Calculated properties

V2WO8 (space group Cmm2) by r2SCAN+rVV10 → energy of formation -2.40 eV per atom
ordered Mg0.5Cd0.5S (space group R3m, #160) by HSE06+D3 → energy of formation -1.17 eV per atom
Mg4As2O (space group Fd-3m) by r²SCAN → energy of formation -0.94 eV per atom
CdP2 (space group Pna21) by r2SCAN+rVV10 → energy of formation -0.18 eV per atom
Tl2GeS4 (space group C2/m, #12) by r2SCAN+rVV10 → energy of formation -0.40 eV per atom
rock-salt scandium monosulfide (space group Fm-3m, #225) by r2SCAN+rVV10 → energy of formation -2.15 eV per atom [measured: formation enthalpy -413 kJ/mol (powder, 298 K, mass-loss Knudsen effusion)]
BaSr2CaSnSeS4 (space group P1, #1) by r2SCAN+rVV10 → energy of formation -2.02 eV per atom
TaB12 (space group Fm-3m, #225) by r²SCAN → energy of formation 0.00 eV per atom
Y3InSe6 (space group Cmc2_1, #36) by r2SCAN+rVV10 → energy of formation -1.79 eV per atom
ThMoTcGe2 (space group I-4m2, #119) by PBEsol → energy of formation -0.37 eV per atom
GaAl2As3 (space group Cmc21) by HSE06 → energy of formation -0.55 eV per atom
LuS2 (space group C2/m, #12) by r²SCAN → energy of formation -1.86 eV per atom
SrPb2 (space group Pnma) by r²SCAN → energy of formation -0.52 eV per atom
ordered K0.5Na0.5BaMgGaSe4 (space group P-4, #81) by r²SCAN → energy of formation -1.47 eV per atom
Pd3SnO8 (space group Pm, #6) by r²SCAN → energy of formation -0.79 eV per atom
Rb6Mn2ZrO2F10 (space group I4/mmm, #139) by r2SCAN+U+rVV10 → energy of formation -3.10 eV per atom
Sr4Ti3Nb2O15 (space group R-3m, #166) by r²SCAN → energy of formation -3.31 eV per atom
TaPt2 (space group Immm, #71) by r²SCAN → energy of formation -0.80 eV per atom
Ag3GaAl5 (space group P3m1) by r²SCAN → energy of formation 0.00 eV per atom
Mg4PdPt (space group I422) by r²SCAN → energy of formation -0.64 eV per atom
MgNiP2O7 (space group P1, #1) by r2SCAN+U → energy of formation -2.46 eV per atom
Pb7Sb2F20 (space group C2/m, #12) by r2SCAN+rVV10 → energy of formation -2.56 eV per atom
2H-Ge0.5Si0.5 by r2SCAN+rVV10 → energy of formation 0.03 eV per atom
La2YTa2SbO12 (space group C2/c, #15) by HSEsol → energy of formation -3.11 eV per atom
Ag2Ni3Mn3FePd(PO4)6 (space group C2, #5) by r2SCAN+U → energy of formation -2.02 eV per atom
Ba2MgNbO6 (space group Fm-3m, #225) by r²SCAN → energy of formation -2.94 eV per atom
Ac2SnO (space group P4/nmm, #129) by r2SCAN+rVV10 → energy of formation -2.03 eV per atom
Cs4GeSe4 (space group P-43n, #218) by r2SCAN+rVV10 → energy of formation -1.23 eV per atom
Zr3Nb11N (space group P4/mmm) by r²SCAN → energy of formation -0.24 eV per atom
AlTaSiO6 (space group P4_2nm, #102) by HSE06 → energy of formation -2.89 eV per atom
ordered Cd0.5Zn0.5As2 (space group F222, #22) by r2SCANh → energy of formation -0.16 eV per atom
Li4H2Te3 (space group P-3m1, #164) by r2SCAN+D4 → energy of formation -0.65 eV per atom